{"formula": "CoAu3In2", "sg": "Cm", "xc": "HSEsol", "net magnetization [μ_B/atom]": 0.30}
{"formula": "fct PtFe", "xc": "MACE-MPA-0 (machine-learned potential)", "remark": "not the ground state", "formation energy from the elements [eV per atom]": -0.23, "lab value": "formation enthalpy = -0.238 eV per atom (give or take 0.02)"}
{"formula": "tetragonal Y-Hf-Pt compound YHfPt2", "sg": "P4/mmm, #123", "xc": "HSE06 hybrid DFT", "remark": "doubtful: it includes the strain energy of another functional's geometry", "formation energy from the elements [eV per atom]": -1.26}
{"formula": "wolframite-type GaTaO4", "case": "(001) biaxial strain, ε∥ = +3%, ε⊥ = 0", "xc": "GGA-PBEsol", "conduction-band effective mass [m₀]": 0.91}
{"formula": "La2ScAlSe6", "sg": "Fm-3m", "xc": "revTPSS", "remark": "doubtful: it includes the strain energy of another functional's geometry", "formation energy from the elements [eV per atom]": -1.44}
{"formula": "monoclinic zirconium platinum selenide (ZrPtSe4)", "sg": "P2/m, #10", "xc": "vdW-DF-C09", "calculated band-gap energy [eV]": 0.00}
{"formula": "tetragonal W-Fe-Ni compound WFe2Ni", "sg": "P4/mmm, #123", "case": "(001)-plane biaxial strain: +1.6%", "xc": "r2SCAN meta-GGA", "net magnetization [μ_B/atom]": 0.51}
{"formula": "hexagonal titanium chromium arsenide (TiCrAs)", "sg": "P-62m, #189", "xc": "r2SCAN meta-GGA", "density of states N(E) averaged over approximately EF ± 0.2 eV [states/eV per atom]": 0.586}
{"formula": "rhombohedral LaAlO3", "xc": "GGA-PBEsol", "calculated band-gap energy [eV]": 3.96, "lab value": "band gap = 5.6 eV (perovskite)"}
{"formula": "cubic Fe-Rh-Pd-Ga compound FeRhPdGa", "sg": "F-43m, #216", "xc": "WC", "calculated band-gap energy [eV]": 0.00}
{"formula": "trigonal BaFeS2O8", "sg": "P-3m1, #164", "case": "uniaxial [0001] strain of +1.5%, laterally clamped", "xc": "GGA-PBEsol", "max. atomic spin moment ms [μ_B]": 3.500, "E_strained − E_unstrained [meV per atom]": 0.792, "uniaxial stress (tension positive) [GPa]": 1.176}
{"formula": "rhombohedral Ta-V-Fe compound Ta2VFe3", "sg": "R-3m, #166", "case": "(0001)-plane biaxial strain: +4.5%", "xc": "SevenNet-0 (machine-learned potential)", "volume per atom [Å³/atom]": 14.0}